Task: estimate the HSEsol result for LiBiSe2 (space group P3m1).
Answer: atomic volume 25.7 Å³/atom

Experimentally, FeAsO4 (P21/c) has a volume of 12.36 Å³/atom (diffraction).
Q: What does GGA-PBE give for FeAsO4 (space group I-4)?
A: The atomic volume is 18.9 Å³/atom.

Q: What does r2SCAN meta-GGA give for TbAu2Cd (space group Fm-3m)?
A: The atomic volume is 20.8 Å³/atom.

Experimentally, Tl2Hg3S4 (C2/c) has a volume of 25.07 Å³/atom (293 K, diffraction).
Task: estimate the GGA-PBEsol result for Tl2Hg3S4 (space group P3m1).
Answer: atomic volume 26.4 Å³/atom

Task: estimate the r2SCAN+rVV10 result for KPdSbO5 (space group C2/m).
Answer: atomic volume 15.6 Å³/atom

Q: What does GGA-PBE give for KNiTaS3 (space group Cmcm)?
A: The atomic volume is 20.1 Å³/atom.

Task: estimate the r2SCAN meta-GGA result for NaSrP (space group P-62m).
Answer: atomic volume 25.4 Å³/atom

Q: What does optB86b-vdW give for ZrBr2 (space group R3m)?
A: The atomic volume is 24.7 Å³/atom.

Q: What does GGA-PBE give for Ca3Cu (space group Pnma)?
A: The atomic volume is 32.5 Å³/atom.

Q: What does r2SCAN meta-GGA give for NiAs2O6 (space group P-31m)?
A: The atomic volume is 9.7 Å³/atom.

In experiments on LaAl2Ge2 (P-3m1), the volume is 22.43 Å³/atom (diffraction).
Task: estimate the GGA-PBEsol result for LaAl2Ge2 (space group P-3m1).
Answer: atomic volume 22.0 Å³/atom

Task: estimate the r2SCAN+rVV10 result for ScCrO3 (space group R-3).
Answer: atomic volume 10.6 Å³/atom